[MACE-MPA-0 (machine-learned potential)] CdZn5O6 (P31m), neutral O vacancy (site 3 of 3), 36-atom cell, from the pure elements: defect formation energy = 3.9 eV
[MS-PBEl] Ru2CoNiAl4 (P4/mmm, no. 123), Ir_{Ru} defect (site 1 of 2), 1 in 8: density of states within about 0.4 eV of the Fermi energy = 0.233 states/eV per atom
[HSE06 hybrid DFT] KOsOBr4, Sr_{K} defect in a sheet, 1 in 4 (remark: doubtful: the cells may be in different spin or electronic states, so their differences needn't come from the stated change): net spin magnetisation per cell = 0.000 Bohr magnetons
[HSE06 hybrid DFT] YF3 (P-3c1), In substituting for Y, 1 in 6: calculated max. energy gap near E_F = 7.308 eV, calculated energy gap between occupied and unoccupied states = 7.308 eV
[MACE-MPA-0 (machine-learned potential)] Eu2PBr (R-3m, no. 166): volume = 30 Å^3/atom; vs measured: volume = 30.39 Å³/atom (diffraction)
[DFT (PBEsol)] Cu5Zn6 (Immm), (001) surface, 11.3 Å film: calculated band-gap energy = 0.0 eV
[HSE12s+SOC] LaRhSi (P213), (001) surface, 6.3 Å film: electron work function = 3.3 eV
[HSE06 hybrid DFT] SnGe11 (P-4m2, no. 115), Al_{Ge} defect (site 1 of 6), 1 in 44: substitutional energy = 0.4 eV
[BEEF-vdW] tetragonal zircon BiVO4 (I41/amd): calculated max. energy gap near E_F = 2.709 eV, calculated energy gap between occupied and unoccupied states = 2.709 eV
[DFT (PBEsol)] Ti2FePtSb2 (I-42d): G_VRH = 65.78 GPa, Young's modulus (Voigt–Reuss–Hill average) = 173.1 GPa, C11 = 245.4 GPa, C12 = 117.7 GPa, C13 = 108.6 GPa
[DFT (PBEsol)] Pb4CdTe5 (C2/m), (100) surface, 7.7 Å film: electron affinity χ = 4.1 eV
[DFT (PBEsol)] Fr2ThI6(10-10) surface (P-3m1, no. 164), 21.8 Å film: calculated minimum direct band gap = 3.122 eV
[HSE06 hybrid DFT] Ru6ZnSi5 (C2/m, no. 12), V_{Si}⁰ defect (site 2 of 3), 24-atom cell, from the pure elements (remark: doubtful: it includes the strain energy of another functional's geometry): defect formation energy = 3.7 eV
[DFT (PBEsol)] La2PoH4 (R-3m, no. 166), V_{H}⁰ defect (6-fold site), 49-atom cell, from the pure elements: defect formation energy = 1.0 eV
[vdW-DF3-opt2] Sc4PtCu2Ga(10-10) surface (R-3m, no. 166), 6.6 Å film: electron work function = 3.7 eV
[optB88-vdW] W2Cr, (101) film, about 12 Å thick ({310} on the underlying cubic axes): density of states within about 0.2 eV of the Fermi energy = 0.769 states/eV per atom
[TASK] Ga2Al3P3Sb2 (Imm2, no. 44) (remark: doubtful): electron effective mass m* = 0.39 m_e
[r2SCAN+rVV10] manganese aluminum germanide(100) surface (Pnma, no. 62), 12.4 Å film: magnetic moment per atom = 0.9 μ_B/atom
[DFT (PBEsol)] CoNi3Cu2(110) surface (P4mm, no. 99), 5.2 Å film: highest spin magnetic moment among all atomic sites = 1.911 Bohr magnetons
[DFT (PBEsol)] Cd2Zn3Se5 (I-4m2), (100) surface, 8.2 Å film: E_surf = 0.4 J/m^2
[r2SCAN+D3(BJ)-ATM] Y5HfN6 (C2/m, no. 12): formation enthalpy = -2.1 eV atom⁻¹
[r2SCAN meta-GGA] Pb2Cd6Se4Te3S (Fmm2): calculated band-gap energy = 1.2 eV
[HSE06 hybrid DFT] Hf2Ti3Ge4 (P21/c), (100) surface, 12.9 Å film: density of states within about 0.2 eV of the Fermi energy = 0.499 states/eV per atom
[r2SCAN meta-GGA] TaNb2W8(001) surface (C2/m, no. 12), 13.7 Å film: electron work function = 3.8 eV
[DFT (PBEsol)] HfTiNiSi2 (I-4m2, no. 119): calculated band-gap energy = 0.0 eV
[DFT-LDA] TlCuBiCl6 (C2, no. 5) (remark: doubtful: the gap is so narrow that the bands may be inverted): electron effective mass m* = 1.58 m_e
[HSEsol] BaSrGeAs2 (P21, no. 4) (remark: doubtful: it includes the strain energy of another functional's geometry): energy of mixing ΔE_mix (reference states: Ba2GeAs2 and Sr2GeAs2, both in space group P21/c) = 6.399 meV per atom
[r2SCAN meta-GGA] Sr2Pd2Ga, (100)-oriented film, about 10 Å thick (on the ordered crystal's own axes), with Eu for the outermost Sr: density of states within about 0.2 eV of the Fermi energy = 0.735 states/eV per atom, electron spin polarization in an energy window around E_F = 29.85 %, highest spin magnetic moment among all atomic sites = 6.939 Bohr magnetons
[r2SCAN meta-GGA] MgNi2 (Fd-3m, no. 227), Ag_{Ni} defect, 1 in 16: density of states within about 0.4 eV of the Fermi energy = 0.858 states/eV per atom
[GFN1-xTB (tight binding)] ordered Si0.5Ge0.5 (P-1, no. 2), Li_{i}⁰ defect, 32-atom cell: calculated max. energy gap near E_F = 0.287 eV, calculated energy gap between occupied and unoccupied states = 0.000 eV; vs measured: Si0.5Ge0.5 (alloy, amorphous): optical gap = 1.43 eV (film, hydrogenated a-Si,Ge:H, about 50 at.% Ge, magnetron sputtered, Tauc plot)
[PET-OMat-S (machine-learned potential)] Sc2Mn2CSi2(100) surface (I4/mmm, no. 139), 7.5 Å film: E_surf = 1.6 J/m^2
[optB88-vdW] UReB3 (P63/mmc), Zr substituting for U, 1 in 12: density of states within about 0.4 eV of the Fermi energy = 0.711 states/eV per atom